Within GGA-PBEsol, Ba6SSe3Te2 (space group C2/m) is found to have a ΔH_f of -2.0 eV atom⁻¹.
Ga4AlP3As2 (space group R3m) was studied in GGA-PBEsol, where its ΔH_f equals -0.4 eV atom⁻¹.
Within GGA-PBEsol, Ca2OsO6 (space group P-3) (remark: doubtful: two programs disagree under PBEsol) is found to have a mean high-frequency relative permittivity of 8.429 and a mean long-wavelength refractive index of 2.903.
Within PET-OMat-S (machine-learned potential), HfNb2WP4 (space group Pmm2) (remark: without LO-TO splitting) is found to have a highest Γ-point phonon frequency of 397 cm-1.
Within r²SCAN, Y2GaCu3O6 (space group C2/m) is found to have a ΔH_f of -2.2 eV atom⁻¹.
Fr2WOCl5 (space group I4mm) (+2% biaxial strain in the (001) plane) was studied in r²SCAN, where its atomic volume equals 32 A^3/atom.
Within GGA-PBEsol, KLuO2 (space group P63/mmc) (+4.5% shear strain between [1-100] and [11-20]) (remark: without LO-TO splitting) is found to have a highest Γ-point phonon frequency of 500 cm-1.
BaAl2Sn3 (space group P6/mmm) was studied in r²SCAN, where its directionally averaged bare plasma frequency equals 6.587 eV, its intraband plasma frequency ω_p (E ∥ ab) equals 6.562 eV, its Drude plasma energy ħω_p along the c axis equals 6.637 eV, its directionally averaged resistivity–mean free path product equals 11.54 10⁻¹⁶ Ω m², its in-plane ρ_0 × λ (⊥ c) equals 11.55 10⁻¹⁶ Ω m² and its bulk resistivity × MFP, c direction equals 11.54 10⁻¹⁶ Ω m².
Within RPA@r2SCAN, Nb5Ni (space group P4/mmm) is found to have a ΔH_f of 0.0 eV atom⁻¹.
Within PBEsol on HSE06 bands+SOC, ScAlN2 (space group Pmmn) (-1.5% uniaxial strain along [100]) is found to have a 300 K electron mobility averaged over x, y and z of 150.7 cm² V⁻¹ s⁻¹, an electron mobility along the stress direction at room temperature of 150.2 cm² V⁻¹ s⁻¹, an average μ_e perpendicular to the stress direction at room temperature of 151.0 cm² V⁻¹ s⁻¹, a p-type carrier mobility at room temperature (orientational average) of 118.5 cm² V⁻¹ s⁻¹, a hole mobility along the stress direction at room temperature of 84.57 cm² V⁻¹ s⁻¹ and a mean transverse hole mobility μ_h (⊥ loading axis, T = 300 K) of 135.4 cm² V⁻¹ s⁻¹.
RbKZnSn (space group P21/m) (+1.2% biaxial strain in the (001) plane) was studied in GGA-PBEsol, where its strain energy equals 0.450 meV atom⁻¹ and its mean in-plane normal stress in the tension-positive convention equals 0.165 GPa.
Within PET-OMat-S (machine-learned potential), AgNaCu2Se2 (space group P-3m1) is found to have an elastic stiffness c44 of 8.38 GPa, a polycrystalline Poisson's ratio ν (Hill average) of 0.379, a longitudinal sound velocity v_l (polycrystalline) of 3.189 km s⁻¹, a speed of sound (shear waves, polycrystal) of 1.410 km s⁻¹ and a Debye temperature Θ_D from the average sound velocity of 176.8 K.
Si3C (space group R3m) (at 10 GPa) was studied in r²SCAN (remark: doubtful: the k-mesh, or the interpolation on it, may be too coarse), where its unit-cell parameter a equals 3.242 Å, its length of lattice vector c equals 17.67 Å, its mass density equals 2.981 g/cm^3 and its change in cell volume equals -8.864 %.
Nb3Ag2 (space group I4/mmm) was studied in r2SCAN+SOC, where its atomic volume equals 18 A^3/atom.
V2Al (space group I4/mmm) was studied in r²SCAN, where its unit-cell parameter a equals 3.109 Å, its length of lattice vector c equals 8.700 Å, its mass density equals 5.089 g/cm^3 and its mean nearest-neighbor separation equals 2.563 Å.
ordered V3Sn0.5Ge0.5 (space group Pm-3) was studied in HSE, where its bulk modulus K equals 196 GPa.
Within rVV10, HfSeH2 (space group R-3m) (-2% biaxial strain in the (0001) plane) (remark: without LO-TO splitting) is found to have a highest Γ-point phonon frequency of 1394 cm-1.
ordered MgSb0.5As1.5 (space group C2) was studied in HSE12s, where its longitudinal sound velocity v_l (polycrystalline) equals 3.900 km s⁻¹, its speed of sound (shear waves, polycrystal) equals 2.145 km s⁻¹ and its Debye temperature Θ_D from the average sound velocity equals 241.2 K.
MoFe3Si2 (space group P4/mmm) was studied in r²SCAN, where its unit-cell parameter a equals 2.715 Å, its length of lattice vector c equals 8.961 Å, its mass density equals 8.038 g/cm^3, its mean nearest-neighbor separation equals 2.382 Å, its minimum first-shell distance around Mo equals 2.617 Å and its distance from Mo to its farthest first-shell neighbor equals 2.715 Å.
Sc8Se7S5 (space group C2) was studied in BEEF-vdW (remark: doubtful: it includes the strain energy of another functional's geometry), where its ΔH_f equals -1.8 eV atom⁻¹.
V2Ta3 (space group R-3m) (on the lattice of V2Mo3) was studied in LDA, where its DOS near E_F (about ±0.2 eV) equals 1.286 states/eV per atom.
MoCuAl4 (space group R-3m) was studied in HSE (remark: doubtful: it includes the strain energy of another functional's geometry), where its ΔH_f equals 0.1 eV atom⁻¹.
Sr2ScAg3 (space group P4/mmm) was studied in WC, where its atomic volume equals 25 A^3/atom.
Within r²SCAN, InGa2P2As (space group I-4m2) (at 1 GPa) (remark: without LO-TO splitting) is found to have a highest Γ-point phonon frequency of 361 cm-1.
AuAg (space group P-6m2) was studied in WC, where its calculated bandgap energy equals 0.0 eV.
Hg6Se4TeS (space group Cm) was studied in PET-OMat-S (machine-learned potential), where its atomic volume equals 31 A^3/atom.
TaCu5 (space group P4/mmm) was studied in HSE, where its DOS near E_F (about ±0.2 eV) equals 0.444 states/eV per atom.
Within AM05, Ni2Cu3Al2 (space group C2/m) (remark: doubtful: it includes the strain energy of another functional's geometry) is found to have a ΔH_f of -0.3 eV atom⁻¹.
Within HSE, Ga4AlP2BiSb2 (space group Cm) is found to have a ΔH_f of -0.3 eV atom⁻¹.
MgZr3N (space group Pm-3m) was studied in SevenNet-0 (machine-learned potential) (remark: without LO-TO splitting), where its highest Γ-point phonon frequency equals 454 cm-1.
Within r²SCAN, Ca3Ga3Si2TaO14 (space group P321) is found to have an atomic volume of 12 A^3/atom. As measured, it has a volume of 12.34 Å³/atom (293 K, diffraction).
Within OFR2, VFe (space group Pm-3m) is found to have a DOS near E_F (about ±0.4 eV) of 1.123 states/eV per atom, a DOS spin polarization near E_F of 53.82 % and a maximum spin magnetic moment on a single atom of 1.258 Bohr magnetons. When it is measured, the ordered moment is 1.14 μB (CsCl type, ordered, for Fe, approximate, derived from sublattice moments of 80% ordered sample).